compound & space group & system & functional & remark & result & observed \\
\hline
rutile-type ruthenium(IV) oxide & - & 9 GPa & PET-OMat-S (machine-learned potential) & without LO-TO splitting & top zone-centre optical mode 725 cm-1 & RuO2 (rutile, P42/mnm) at ambient pressure: highest zone-centre phonon 716 cm⁻¹ (single crystal, B2g, highest of Raman-active modes only, Raman scattering) \\
wurtzite aluminum antimonide & - & - & r2SCAN+D3(BJ) & - & V/N 29.1 Å^3/atom & AlSb (F-43m): volume 28.86 Å³/atom (diffraction) \\
Pb3HfTi2O9 & P4/mmm & - & DFT (PBEsol) & - & formation enthalpy -2.41 eV/atom & - \\
In2GaAs3 & P3m1 & - & DFT (PBE) & - & C44 25.31 GPa & - \\
In2AlAs2Sb & Imm2 & - & rev-vdW-DF2 & - & theoretical electronic band gap 0.00 eV & - \\
NbMoN2 & P-3m1 & - & DFT (PBE) & - & density of states N(E) averaged over approximately E_F ± 0.2 eV 0.384 states/eV per atom; Fermi velocity averaged over the Fermi surface 6.146 10⁵ m/s & - \\
Nd2BiO2 & I4/mmm & - & SevenNet-l3i5 (machine-learned potential) & - & V/N 22.9 Å^3/atom & - \\
CuAu-ordered Al0.5Ga0.5As & P-4m2 & +1.5% (110) biaxial strain & DFT (PBE) & without LO-TO splitting & top zone-centre optical mode 353 cm-1 & - \\
VNbS4 & - & isolated sheet, uniaxially strained by -2% along a shortest lattice vector & WC & - & magnetic moment per atom 0.23 μ_B/atom & - \\
ordered Sn0.5Ge0.5P & I-42d & - & DFT-LDA & - & density of states N(E) averaged over approximately E_F ± 0.2 eV 0.318 states/eV per atom & - \\
ordered Cd0.5Zn0.5Te & P3m1 & 6 GPa & DFT (PBEsol) & - & harmonic average of the effective mass of holes over crystal directions 0.226 m₀ & - \\
ilmenite-type MnSnO3 & R-3 & - & PBE+U & - & cell length a 5.437 Å; unit-cell parameter c 14.74 Å & a = 5.359, c = 14.505 Å (diffraction) \\
TiSi2O6 & C2 & -1% uniaxial strain along [010] & r2SCAN meta-GGA & doubtful & electron effective mass 6.99 m₀ & - \\
VW3 & Cmmm & +1% (001) biaxial strain & r2SCAN meta-GGA & - & density of states N(E) averaged over approximately E_F ± 0.2 eV 0.459 states/eV per atom & - \\
BiSc2InN4 & P4/mmm & -1% (001) biaxial strain & DFT (PBEsol) & - & strain perpendicular to the (001) plane 0.641 % & - \\
KY2AgO4 & C2/m & -2.4% biaxial strain in the (010) plane & DFT (PBEsol) & - & cell length a 11.50 Å; unit-cell parameter b 3.483 Å; unit-cell parameter c 5.824 Å; theoretical density 5.624 g/cc; mean nearest-neighbor separation 2.314 Å; min. Ag–1NN distance 2.563 Å & - \\
TaW6 & I4/mmm & +0.75% biaxial strain in the (001) plane & WC & - & theoretical electronic band gap 0.00 eV & - \\
Zn3InGaO6 & R3m & - & DFT (PBEsol) & - & electron effective mass 0.18 m₀ & Zn3InGaO6 (R-3m): electron mass 0.2 m_e (Seebeck coefficient against carrier density) \\
L12 Pt3Zn & Pm-3m & - & DFT (PBEsol) & - & formation enthalpy -0.32 eV/atom & - \\
matlockite-type SrFCl & P4/nmm & - & DFT (PBEsol) & - & cell length a 4.092 Å; unit-cell parameter c 6.916 Å; theoretical density 4.075 g/cc; mean nearest-neighbor separation 2.669 Å; min. Cl–1NN distance 3.054 Å; longest Cl–X distance (X = first-shell neighbor) 3.508 Å & a = 4.126 Å (PbFCl type) \\
ordered Ga0.25Al0.75N & P-43m & 16 GPa & DFT (PBEsol) & without LO-TO splitting & top zone-centre optical mode 763 cm-1 & - \\
Ir2Pd2Si3Ge & Pm & - & DFT (PBE) & - & ⟨d_NN⟩ (Ir site, 10-fold coordination) 2.676 Å & - \\
In2Sb2Se3Te3 & Imm2 & -1% axial strain in the [001] direction & r2SCAN meta-GGA & - & cell length a 4.264 Å; unit-cell parameter b 5.994 Å; unit-cell parameter c 22.21 Å; theoretical density 6.393 g/cc; mean nearest-neighbor separation 2.909 Å; min. Te–1NN distance 2.994 Å & - \\
SrFe2HfO6 & R32 & - & MACE-MPA-0 (machine-learned potential) & without LO-TO splitting & top zone-centre optical mode 584 cm-1 & - \\
brucite-type H2CoO2 & - & +0.8% (0001) biaxial strain & rev-vdW-DF2 & - & V/N 7.8 Å^3/atom & - \\
AlCl3 (aluminium chloride) & C2/m & +1.2% (001) biaxial strain & HSE06@PBE & - & theoretical smallest direct gap 6.689 eV & - \\
B2 TiCu & - & - & DFT (PBE) & - & magnetic moment per atom 0.47 μ_B/atom & - \\
Fe5Co2MnPtNi & Pm & - & optB86b-vdW & - & density of states N(E) averaged over approximately E_F ± 0.2 eV 1.023 states/eV per atom; spin polarisation near the Fermi level -22.56 %; largest local spin magnetic moment μ_spin 2.702 Bohr magnetons & - \\
CaFeB3O7 & Cmme & - & PBE+U & - & cell length a 8.043 Å; unit-cell parameter b 11.92 Å; unit-cell parameter c 4.579 Å & - \\
Bi2InSbTe6 & R3m & -2.4% biaxial strain in the (0001) plane & PBE+D3(BJ) & doubtful & density of states N(E) averaged over approximately E_F ± 0.2 eV 0.091 states/eV per atom & - \\
GeTeSe4 & Cmmm & 6 GPa & DFT (PBEsol) & doubtful: the cells may differ in a second way, such as a distortion that only some of them made, so their differences needn't come from the stated change & density of states N(E) averaged over approximately E_F ± 0.2 eV 0.430 states/eV per atom & - \\
ordered ZnS0.5Se0.5 & R3m & - & DFT (PBEsol) & - & electron effective mass 0.13 m₀ & - \\